Calculated properties

compound  space group  functional  remark  formation enthalpy [eV atom⁻¹]  measured
hexagonal ZnGeN₂  P6̄m2  rev-vdW-DF2  -  0.60  -
hexagonal LaZn₂  P6/mmm  LDA  -  -0.32  LaZn2 (Imma): formation enthalpy -101 kJ/mol, or -0.349 eV per atom (give or take 0.061, at 298 K, by solution calorimetry in tin)
Ba2ZrPbO6  P4/mmm  PBE  -  -2.48  -
rhombohedral CrFe₃O₆  R3  LDA  -  -1.89  -
tetragonal Sn₃CGe₂  I4̄m2  optB88-vdW  doubtful: it includes the strain energy of another functional's geometry  0.45  -
Al7PAs5Sb  R3m  PBEsol  -  -0.38  -
GeBiSbTe4  R3m  rev-vdW-DF2  -  -0.05  -
hexagonal ReWSe₂Te₂  P6̄m2  rev-vdW-DF2  -  -0.06  -
orthorhombic perovskite CdTiO₃  Pnma  r2SCAN  doubtful: it includes the strain energy of another functional's geometry  -2.55  CdTiO3 (α): formation enthalpy -294.42 kcal/mol (298 K)
rhombohedral InSe  -  LDA  doubtful: it includes the strain energy of another functional's geometry  -0.47  formation enthalpy -118 kJ/mol (rhombohedral, 298 K)
TaCu5  P6322  rSCAN  doubtful: it includes the strain energy of another functional's geometry  0.18  -
monoclinic GeO₂  C2/c  SevenNet-0 (machine-learned potential)  -  -1.64  GeO2 (amorphous): formation enthalpy -128.3 kcal/mol (298 K, glass)
trigonal Mg₃P₂  P3̄m1  r2SCAN+D3(BJ)  -  -0.80  Mg3P2 (cubic, Ia-3): formation enthalpy -466 kJ/mol
Sn2Si2CGe3  Amm2  rSCAN  doubtful: it includes the strain energy of another functional's geometry  0.35  -
cubic Ni₂PdSn  Fm3̄m  optB88-vdW  -  -0.15  -
tetragonal BaSrTi₂O₆  P4/mmm  MACE-MPA-0 (machine-learned potential)  -  -3.25  -
tetragonal GeS2  I-42d  RPBE+D3  -  -0.40  GeS2 (P21/c): formation enthalpy -125 kJ/mol, or -0.431 eV per atom (at 298 K, by fluorine bomb calorimetry)
Ba2TaSnO6  P4/mmm  PBEsol  -  -2.65  -
tetragonal Ba₂TiSnO₆  P4/mmm  LAK  doubtful: it includes the strain energy of another functional's geometry  -2.96  -
orthorhombic Ni₄InGaAl₂  Pmmm  PBEsol  -  -0.46  -
monoclinic CoNiAl₂  P2/m  r2SCAN  doubtful: it includes the strain energy of another functional's geometry  -0.30  -
Cd5HgTe6  C2/m  r2SCAN  -  -0.35  -
monoclinic GaAl₃As₄  Cc  PBEsol  -  -0.40  -
hexagonal Al₂NP  P6̄m2  RPBE  doubtful: it includes the strain energy of another functional's geometry  0.05  -
orthorhombic AlTaO₄  Cmc2₁  r2SCAN  -  -2.95  -
Hf3Ge3N8  R3  PET-OMat-S (machine-learned potential)  -  -0.72  -
hexagonal Na₂Sr₂CS  P6̄  PW91  doubtful: it includes the strain energy of another functional's geometry  -0.27  -
trigonal Li₆Sn₅Al  P3m1  PBEsol  doubtful: it includes the strain energy of another functional's geometry  -0.27  -
hexagonal Al₂NI  P6̄m2  SCAN  doubtful: it includes the strain energy of another functional's geometry  -0.32  -
orthorhombic TeSnO₄  Cmmm  SevenNet-0 (machine-learned potential)  -  -1.27  -
TiCoCuNi  P4mm  PBEsol  -  -0.14  -
cubic LaRu₄P₁₂  Im3̄  PET-OMAD-S (machine-learned potential)  -  -0.76  -